First-principles data

Crystal & Space group & System & experiment & Functional & Remark & Result \\
\hline
Ge$_{3}$C (11-20) & P3m1, #156 & film thickness 3.6 Å & - & optB88-vdW & - & electronic DOS in a window of about ±0.2 eV centered on the Fermi energy 0.183 states/eV per atom \\
B20 RuGe & P213 & (001) surface, 4.8 Å film & - & PBEsol & - & WF 4.80 eV \\
Si$_{3}$Ge (010) & Cc, #9 & film thickness: 13.4 Å, termination: H & - & revPBE & doubtful: it includes the strain energy of another functional's geometry & surface formation energy with respect to the bulk and H$_{2}$ molecules 0.079 J/m² \\
body-centered cubic K (001) & - & film thickness 10.4 Å & - & PBEsol & doubtful: the k-mesh, or the interpolation on it, may be too coarse & electronic DOS in a window of about ±0.2 eV centered on the Fermi energy 1.044 states/eV per atom \\
ordered Ba$_{0.5}$Sr$_{0.5}$HfO$_3$ & Cmcm, #63 & - & - & r2SCAN & - & enthalpy of formation -3.74 eV atom⁻¹ \\
PtPdGeSi & Pmn21 & (100) surface, 5.4 Å film & - & PBEsol & - & surface energy σ 1.50 J/m² \\
GeBi$_{2}$Te$_{4}$ & R-3m, #166 & freestanding sheet, 2-layer stack & - & LDA & - & ionization potential (IP) 4.91 eV \\
InGa$_{2}$N$_{3}$ & P3m1, #156 & neutral In vacancy (site 1 of 2), 36-site supercell & - & r2SCAN & - & total spin magnetic moment of the cell 2.93 μB; maximum local spin moment 0.326 μB \\
SiO$_{2}$ & P6$_{3}$22, #182 & S at the O position (site 2 of 2), 1/24 substitution & - & PW91 & doubtful: it includes the strain energy of another functional's geometry & substitutional energy 4.45 eV \\
In$_{4}$AlP$_{4}$As & Cm, #8 & neutral As interstitial, pure-element reservoirs, 30-atom supercell & - & PBEsol & - & E$_{form}$ 2.12 eV \\
HfTe2 & Fd-3m & In substituting for Hf, 1 in 16 & - & PBEsol & doubtful & substitutional energy 2.37 eV \\
Ni$_{2}$AuIn$_{2}$ (11-20) & P3m1, #156 & film thickness 8.6 Å & - & r2SCAN & doubtful: it includes the strain energy of another functional's geometry & surface energy σ 1.09 J/m² \\
Li$_{3}$Al$_{2}$GaO$_{6}$ (10-10) & P31m, #157 & film thickness 9.3 Å & - & PW91 & doubtful: it includes the strain energy of another functional's geometry & surface energy σ 1.13 J/m² \\
fcc Ni & - & substitutional Cu, 1/27 substitution & - & PBEsol & - & lattice parameter a 3.467 angstrom; average distance from the dopant site to its 12 nearest neighbors 2.461 angstrom; volume change per atom 0.319 % \\
LaRu2P2 & I4/mmm & (101) surface, 7.5 Å film & - & PBEsol & - & surface energy σ 1.74 J/m² \\
beta-TaNO & P2$_{1}$/c, #14 & F at the O position, 1/8 substitution & - & r2SCAN & - & substitutional energy 0.68 eV \\
WMo$_{3}$S$_{8}$ & P-6m2, #187 & Bi at the S position (site 1 of 4), 1/24 substitution & - & PBE0 & doubtful & total spin magnetic moment of the cell 1 μB \\
gamma-MgH$_{2}$ & Pbcn, #60 & - & - & revTPSS & - & calculated widest band gap in the vicinity of the Fermi level 4.349 eV; calculated gap between the highest occupied and lowest unoccupied levels 4.349 eV \\
InAl$_{4}$P$_{3}$As$_{2}$ & Imm2, #44 & - & - & LDA & doubtful: it includes the strain energy of another functional's geometry & enthalpy of formation -0.49 eV atom⁻¹ \\
trigonal BaSi$_{2}$ & P-3m1, #164 & - & volume = 25.20 Å³/atom (diffraction) & PET-OMAD-S (machine-learned potential) & - & V/N 24.6 Å³/atom \\
ZrTi$_{3}$O$_{8}$ & C222, #21 & Br at the O position (site 2 of 3), 1/24 substitution & - & PBE & - & substitutional energy 4.69 eV \\
MgGeN$_{2}$ & P3m1, #156 & In at the Ge position, 1/9 substitution & - & LDA & doubtful: it includes the strain energy of another functional's geometry & substitutional energy 1.22 eV \\
ZB InP & - & neutral In vacancy, in the indium-rich limit, using a cell of 32 atoms & - & MACE-MPA-0 (machine-learned potential) & - & E$_{form}$ 2.68 eV \\
KZnBi & P4/nmm, #129 & neutral Zn antisite on the Bi site, 24-site supercell & - & r2SCAN & - & average outward displacement of the defect's nearest neighbors -0.072 angstrom; greatest distance moved by any host atom 0.096 angstrom \\